DFT results

Calculations on orthorhombic V4N in Cmmm with DFT (PBEsol) (remark: doubtful: it relaxed to a cell whose proportions differ from the given one's by over 8%; without LO-TO splitting) yield a highest phonon wavenumber at q = 0 (without LO–TO splitting) of 751 cm^-1.
Calculations on Mg2NF in I41/amd (at 20 GPa) with r2SCAN meta-GGA (remark: without LO-TO splitting) yield a highest phonon wavenumber at q = 0 (without LO–TO splitting) of 711 cm^-1.
With r2SCAN meta-GGA, we obtain for trigonal Ba2H3Br in P-3m1 (remark: without LO-TO splitting) a highest phonon wavenumber at q = 0 (without LO–TO splitting) of 901 cm^-1.
With DFT (PBEsol), we obtain for monoclinic CaGa2Se2Te2 in C2 (remark: without LO-TO splitting) a highest phonon wavenumber at q = 0 (without LO–TO splitting) of 249 cm^-1.
Calculations on rhombohedral CdCu4S4Se in R3m with r2SCAN meta-GGA (remark: without LO-TO splitting) yield a highest phonon wavenumber at q = 0 (without LO–TO splitting) of 316 cm^-1.
With DFT (PBEsol), we obtain for orthorhombic Al3P2As in Imm2 (remark: without LO-TO splitting) a highest phonon wavenumber at q = 0 (without LO–TO splitting) of 431 cm^-1.
Calculations on rhombohedral Cd2Be3S3Se2 in R3m with DFT (PBEsol) (remark: without LO-TO splitting) yield a highest phonon wavenumber at q = 0 (without LO–TO splitting) of 608 cm^-1.
With SevenNet-0 (machine-learned potential), we obtain for D019 Fe3Sn in P63/mmc ([11-20], [0001] shear strain component = +3.6%) (remark: without LO-TO splitting) a highest phonon wavenumber at q = 0 (without LO–TO splitting) of 210 cm^-1.
Calculations on AcCuOTe in P4/nmm with HSE06 hybrid DFT (remark: without LO-TO splitting) yield a highest phonon wavenumber at q = 0 (without LO–TO splitting) of 408 cm^-1.
With r2SCAN meta-GGA, we obtain for Heusler TiFe2Ge (remark: without LO-TO splitting) a highest phonon wavenumber at q = 0 (without LO–TO splitting) of 306 cm^-1.
Calculations on HfS in I41md (-2% biaxial strain in the (001) plane) with DFT (PBEsol) (remark: without LO-TO splitting) yield a highest phonon wavenumber at q = 0 (without LO–TO splitting) of 366 cm^-1.
With HSE06 hybrid DFT, we obtain for orthorhombic ordered Sn1.5Si1.5Pb in Amm2 (3 GPa) (remark: without LO-TO splitting) a highest phonon wavenumber at q = 0 (without LO–TO splitting) of 428 cm^-1.
Calculations on monoclinic In2GaAlAs4 in Cm with DFT (PBEsol) (remark: without LO-TO splitting) yield a highest phonon wavenumber at q = 0 (without LO–TO splitting) of 343 cm^-1.
Calculations on tetragonal ordered PtS0.5Se0.5 in P-4m2 with r2SCAN meta-GGA (remark: without LO-TO splitting) yield a highest phonon wavenumber at q = 0 (without LO–TO splitting) of 427 cm^-1.
With MACE-MPA-0 (machine-learned potential), we obtain for tetragonal LiZn2AlSe4 in I-42m (remark: without LO-TO splitting) a highest phonon wavenumber at q = 0 (without LO–TO splitting) of 363 cm^-1.
With DFT (PBEsol), we obtain for rhombohedral In2Ga3P3As2 in R3m (under biaxial strain of +1.5% in the (11-20) plane) (remark: without LO-TO splitting) a highest phonon wavenumber at q = 0 (without LO–TO splitting) of 349 cm^-1.
Calculations on SrCaGa in P4/nmm with HSEsol (remark: without LO-TO splitting) yield a highest phonon wavenumber at q = 0 (without LO–TO splitting) of 215 cm^-1.
With MEAM (force field), we obtain for tetragonal MnFe2Ni in I4/mmm (under biaxial strain of +1% in the (001) plane) (remark: without LO-TO splitting) a highest phonon wavenumber at q = 0 (without LO–TO splitting) of 241 cm^-1.
Calculations on cubic NaAg3ZrSe4 in P-43m with PET-OMAD-S (machine-learned potential) (remark: without LO-TO splitting) yield a highest phonon wavenumber at q = 0 (without LO–TO splitting) of 272 cm^-1.
Calculations on monoclinic KHBr2 in C2/c with r2SCAN meta-GGA (remark: without LO-TO splitting) yield a highest phonon wavenumber at q = 0 (without LO–TO splitting) of 979 cm^-1.
With r2SCAN meta-GGA, we obtain for monoclinic InScGe2O7 in C2 (remark: without LO-TO splitting) a highest phonon wavenumber at q = 0 (without LO–TO splitting) of 1002 cm^-1.
Calculations on Pb5S4Te in R-3m with HSE06 hybrid DFT (remark: without LO-TO splitting) yield a highest phonon wavenumber at q = 0 (without LO–TO splitting) of 231 cm^-1.
Calculations on orthorhombic WAlO4 in Cmmm (under biaxial strain of +2% in the (001) plane) with HSE06 hybrid DFT (remark: without LO-TO splitting) yield a highest phonon wavenumber at q = 0 (without LO–TO splitting) of 857 cm^-1.
Calculations on rhombohedral SbGaF6 in R-3 with WC (remark: without LO-TO splitting) yield a highest phonon wavenumber at q = 0 (without LO–TO splitting) of 548 cm^-1.
With DFT-LDA, we obtain for rhombohedral ordered Mg0.5Hg0.5S in R-3m (remark: without LO-TO splitting) a highest phonon wavenumber at q = 0 (without LO–TO splitting) of 414 cm^-1.
With MACE-MPA-0 (machine-learned potential), we obtain for L21 ZrPd2Al (under biaxial strain of +2% in the (001) plane) (remark: without LO-TO splitting) a highest phonon wavenumber at q = 0 (without LO–TO splitting) of 235 cm^-1.
With DFT (PBEsol), we obtain for tetragonal NbRh2Zn in P4/mmm (remark: without LO-TO splitting) a highest phonon wavenumber at q = 0 (without LO–TO splitting) of 220 cm^-1.
Calculations on tetragonal CaCu2Zn2 in I4/mmm with PET-MAD-S 1.6 (machine-learned potential) (remark: without LO-TO splitting) yield a highest phonon wavenumber at q = 0 (without LO–TO splitting) of 219 cm^-1.
Calculations on MgSnO3 in P21/m with SevenNet-0+D3(BJ) (machine-learned potential) (remark: without LO-TO splitting) yield a highest phonon wavenumber at q = 0 (without LO–TO splitting) of 716 cm^-1.
Calculations on rhombohedral In2SnS in R-3m with r2SCAN meta-GGA (remark: without LO-TO splitting) yield a highest phonon wavenumber at q = 0 (without LO–TO splitting) of 134 cm^-1.
Calculations on hexagonal zinc telluride (ZnTe) in P63mc with CHGNet 0.3.0+D3(BJ) (machine-learned potential) (remark: without LO-TO splitting) yield a highest phonon wavenumber at q = 0 (without LO–TO splitting) of 164 cm^-1. Experimentally, ZnTe (zinc blende, F-43m) has a highest zone-centre phonon of 177 cm⁻¹ (single crystal, 300 K, off-resonance Raman).
Calculations on hexagonal Zr3Pb in P63/mmc (using the Zr3Ga cell parameters) with PET-OMAD-S (machine-learned potential) (remark: without LO-TO splitting) yield a highest phonon wavenumber at q = 0 (without LO–TO splitting) of 220 cm^-1.